Simulation summary

At the optB86b-vdW level, Pb2GeSiTe8 [C2/m] shows a mean density of states in a window of roughly ±0.4 eV centred on E_F of 0.353 states/eV per atom.

According to PET-OMat-S (machine-learned potential), orthorhombic KAgSe [No. 63] has a V/N of 31.1 Å³ per atom. In the lab, KAgSe (P4/nmm) shows a volume of 25.84 Å³/atom (diffraction).

According to HSE06+D3, trigonal Ca2In2S5 [No. 164] (-0.8% equibiaxial strain in (0001)) has a V/N of 25.0 Å³ per atom.

At the DFT-PBEsol level, cubic Nb3Ir [No. 223] (-0.5% equibiaxial strain in (001)) shows a V/N of 16.6 Å³ per atom. When unstrained Nb3Ir (Pm-3n) is measured, the volume is 16.92 Å³/atom (diffraction).

At the PET-MAD-S 1.6 (machine-learned potential) level, tetragonal Hf2IrPtCu2Al2 [No. 115] shows a bulk elastic modulus of 161 GPa.

At the DFT-PBEsol level, cubic Y2PtAg [No. 225] shows a Debye temperature from elastic wave velocities of 228.4 K.

At the MACE-MPA-0 (machine-learned potential) level, CsInS2 [I-4m2] shows an elastic stiffness c44 of 15.33 GPa, a ν_VRH of 0.268, a polycrystalline longitudinal elastic wave velocity v_l of 3.320 km s⁻¹, a v_t (polycrystal) of 1.870 km s⁻¹ and a Debye temperature from elastic wave velocities of 197.4 K.

According to r²SCAN+SOC, rhombohedral LiScAlBiO6 [No. 146] (+3% axial strain in the [1-100] direction) has a calculated direct band gap of 1.765 eV.

At the PBE0 level, orthorhombic Ga5Sb3Se3 [No. 25] (constrained to the Al5Sb3Se3 lattice) shows a calculated direct band gap of 1.374 eV.

At the r²SCAN+rVV10 level, rhombohedral Ca2LaP2 [No. 166] shows a V/N of 32.4 Å³ per atom.

At the r²SCAN-L level, orthorhombic Sr2FeO3 [No. 71] shows a mean density of states in a window of roughly ±0.2 eV centred on E_F of 0.194 states/eV per atom, a spin polarization near the Fermi level of -43.31 % and a largest local magnetic moment (spin contribution) of 2.758 μ_B. Measurements on Sr2FeO3 (phase not stated) find an ordered moment of 3.1 μB (for Fe).

At the PET-OMAD-S (machine-learned potential) level, orthorhombic TaPt2 [No. 71] (remark: without LO-TO splitting) shows a highest optical phonon frequency at Γ of 172 cm^-1.